First-principles data

We ran DFT-PBEsol on a neutral B interstitial in Al5BN6 (space group R3) (48-atom cell) and found that its largest shift of a host atom is 0.816 Å. We ran DFT (LDA) on a neutral indium vacancy in InAlN2 (space group P3m1) (36-atom supercell, referenced to the pure elements) (remark: doubtful: it includes the strain energy of another functional's geometry) and found that its formation energy is 6.45 eV. When MoN (space group P63/mmc) is calculated with DFT-r2SCAN (remark: doubtful: the average over energy may be far from the value at the Fermi level itself, and can even change the other way), the density of states within about 0.4 eV of the Fermi level is 0.392 states/eV per atom. When the (001) SnGeO4 surface (space group P-421m) (18.3-Å-thick slab) is calculated with DFT-PBEsol, the mean distance to the nearest neighbour is 1.935 Å, the distance between the film's outermost nuclei is 16.93 Å and the shortest distance between two atoms is 1.879 Å. We ran PET-OMAD-S (machine-learned potential) on Sc5AlN6 (space group P31m) and found that its elastic Debye temperature is 642.0 K. When substitutional tantalum on the niobium site in HfNbS4 (space group P-3m1) (substitution level 1/4) is calculated with PBE+D3(BJ), the lattice constant a is 3.470 Å, the lattice constant c is 11.48 Å, the mean distance from the doped site to its 6 nearest neighbours is 2.484 Å and the change in volume per atom is 0.195 %. We ran PET-MAD-S 1.6+D3(BJ) (machine-learned potential) on BiSb3Se3Te3 (space group Pm) and found that its bulk modulus is 30 GPa. When HfSnSi2O8 (space group P1) is calculated with vdW-DF, the volume is 17.8 Å³/atom. When the (0001) Co3Ir surface (space group P63/mmc) (6.2-Å-thick slab) is calculated with DFT-PBE, the work function is 5.09 eV. We ran DFT (LDA) on a neutral tungsten-on-selenium antisite in WMoSe2S2 (space group P-6m2) (simulation box of 24 atoms) (remark: doubtful) and found that its net spin moment of the cell is 0.219 μB and its largest spin moment on one atom is 0.114 μB. We ran DFT (LDA) on the (0001) alpha-Ga2O3 surface (9.0-Å-thick slab) and found that its ionization potential is 7.27 eV. Experimentally, bulk ZrO2 (monoclinic, P21/c) has a smallest direct gap of 5.3 eV (electron energy loss spectroscopy). When the (010) monoclinic ZrO2 surface (10.4-Å-thick slab) is calculated with DFT-PBEsol, the calculated smallest direct gap is 2.085 eV. We ran PBE+D3(BJ) on Ni2SeTe (space group P4mm) and found that its lowest optical phonon at the zone centre (negative if imaginary) is 111.1 cm⁻¹. When O substituting for C in Nb2SC MAX phase (space group P63/mmc) (1 in 8) is calculated with DFT-PBE, the density of states within about 0.4 eV of the Fermi level is 0.475 states/eV per atom. We ran RPBE on substitutional zinc on the cobalt site in CoWP (space group Pnma) (substitution level 1/8) (remark: doubtful: it includes the strain energy of another functional's geometry) and found that its substitution energy is 2.70 eV. When Pt6SiGe2 (space group P-6) is calculated with BLYP (remark: doubtful: it includes the strain energy of another functional's geometry), the formation energy is -0.24 eV/atom. We ran HSE06@PBE on Sb2SeSTe (space group P2/m) and found that its calculated band gap is 0.75 eV. When the (010) surface of Tl2BiSbSe4 (space group C2/m) (6.3 Å film) is calculated with DFT-PBEsol, the work function is 4.27 eV. We ran DFT (LDA) on a neutral Si vacancy (site 4 of 8) in SnGe3Si8 (space group P1) (24-atom cell, from the pure elements) (remark: doubtful: it includes the strain energy of another functional's geometry) and found that its formation energy is 2.70 eV. We ran PET-OMat-S (machine-learned potential) on W3GeSi5 (space group Fmm2) and found that its lowest optical phonon at the zone centre (negative if imaginary) is 121.7 cm⁻¹. When YAl4N5 (space group C2/m) is calculated with PET-OMat-S (machine-learned potential), the formation energy is -1.22 eV/atom. We ran GLLB-SC on a neutral tellurium vacancy (next to 1 Bi and 2 Sb) in a sheet of Bi3SbSe2Te4 (simulation box of 20 atoms) (remark: doubtful) and found that its calculated widest gap near the Fermi level is 0.699 eV. Measurements on the (110) surface of AlSb (F-43m) find a work function of 4.86 eV (single crystal, (110) face, p-type, cleaved facet). When the (110) AlSb surface (6.5-Å-thick slab) is calculated with DFT-PBE, the work function is 4.92 eV. We ran HSE06@PBE on the (110) GeSiO4 surface (space group I41md) (8.6-Å-thick slab) and found that its ionization potential is 9.84 eV. When a (10-10) slab of GaN (roughly 11 Å in thickness, outermost Ga sites occupied by Sc) is calculated with DFT-PBEsol, the electron affinity is 2.21 eV. When InAl4P2As3 (space group R3m) is calculated with PET-MAD-S 1.6 (machine-learned potential), the lowest optical phonon at the zone centre (negative if imaginary) is 43.77 cm⁻¹. When the (010) arsenopyrite FeAsS surface (11.2-Å-thick slab) is calculated with DFT-PBEsol (remark: doubtful), the ionization potential is 4.85 eV. When GdRuPdSi2 (space group I-4m2) is calculated with SevenNet-l3i5 (machine-learned potential) (remark: without LO-TO splitting), the highest zone-center phonon is 384 cm-1. When a sheet of 3R-MoS2 (space group R3m) (2 layers) is calculated with GLLB-SC, the calculated smallest direct gap is 2.143 eV. When the (001) Nb2W5 surface (space group C2/m) (10.5-Å-thick slab) is calculated with DFT-PBEsol, the surface energy is 3.71 J/m2. We ran DFT-PBEsol on MgCdZn2O4 (space group R3m) and found that its bulk modulus is 124 GPa. When the (001) surface of AuCuSn2 (space group Pnnm) (6.4 Å film) is calculated with DFT (LDA) (remark: doubtful: it includes the strain energy of another functional's geometry), the surface energy is 1.20 J/m2.